DFT results

formula  space group  case  functional  computed direct band gap [eV]  observed
Hf₂SnS₃Se₃  -  atomically thin sheet  PBE  1.147  -
ScSbSeTe₂  -  atomically thin sheet, +1% in-plane biaxial strain  HSE06  1.581  -
chalcopyrite MgSiP2  I-42d  -  PBE0@PBE  2.551  band gap = 2.34 eV (chalcopyrite, UV-vis-NIR transmittance)
MgCd₃Zn₂S₆  #156  -  HSE06@PBE  2.439  -
TaLiS₂  #194  -  HSE06  1.249  -
YScGaN₃  #156  constrained to the YScInN₃ lattice  r²SCAN  2.235  -
stannite-type Cu₂HgGeS₄  -  biaxially strained by +1.5% in the (001) plane  HSE03  0.766  unstrained Cu2HgGeS4 (high-temperature orthorhombic, Pmn21): band gap = 1.6 eV
Li6MoO6  R-3  -  PBE  2.546  -
B3 titanium carbide  -  -  HSE06  1.100  -
CdMg₅Te₆  #5  -  LDA  1.147  -
Rb₂CuSbCl₆  #164  P = 3 GPa  PBEsol  1.713  -
ordered In₀.₇₅Ga₀.₂₅Te₀.₅Se₀.₅  -  atomically thin sheet, +2% in-plane uniaxial strain perpendicular to the shortest lattice vector, other dimensions fixed  HSE06  2.041  -
ZrSe₂ (zirconium diselenide)  -  atomically thin sheet  HSE06  1.849  -
α-lead tin fluoride  #129  -  HSE06@PBE  4.245  PbSnF4 (fluorite, Fm-3m): band gap = 3.5 eV (quenched to room temperature)
Hf3Zr3N4O6  Cm  +2% uniaxial strain along [010]  PBE  2.961  -
hexagonal Li3Sb  P63/mmc  at 3 GPa  LDA (VWN)  1.908  Li3Sb (Fm-3m): smallest direct gap = 3.1 eV (film, optical)
ordered CdS₀.₅Se₀.₅  #156  -  revTPSS  0.832  -
AlB₂N₃  #8  -  LAK  3.470  -
ZrSSe  -  sheet  HSE03  1.857  -
ScAlO₃ (scandium aluminate)  #161  P = 4 GPa  AM05  4.932  -
Cs₂HgCl₄ (cesium tetrachloromercurate)  #4  biaxially strained by -0.8% in the (010) plane  HSE06@PBE  4.380  -
BiGe₂SbSe₅  #156  -  rev-vdW-DF2  0.190  -
Sr₂CrN₃  #2  P = 6 GPa  MS2  1.177  -
In3Ga2AlN6  Cm  +1% uniaxial strain along [001]  HSE06@PBE  1.492  -
Ag2ClBr  R-3m  +3% biaxial strain in the (0001) plane  PBE0@PBE  2.816  -
HfNF  #216  -  HSE06  5.697  -
HfS2  -  sheet, on the lattice of HfSe2  HSE06  3.074  -
Sn2SiGeO8  Pmmm  +1% uniaxial strain along [100]  r²SCAN  1.790  -
TaNbO5  Pmn21  +2.4% biaxial strain in the (001) plane  HSE06@PBE  4.909  -
ordered In₀.₄Ga₀.₂Al₀.₄P  #8  -3% biaxial (010) strain at constant perpendicular cell length  HSE06@PBE  2.611  -
CaMgRb₂F₆  #225  uniaxial [001] strain of +1%, laterally clamped  HSE06@PBE  8.849  -
CdPb₃O₄  #99  constrained to the CdSn₃O₄ lattice  PBE+D3(BJ)  1.228  -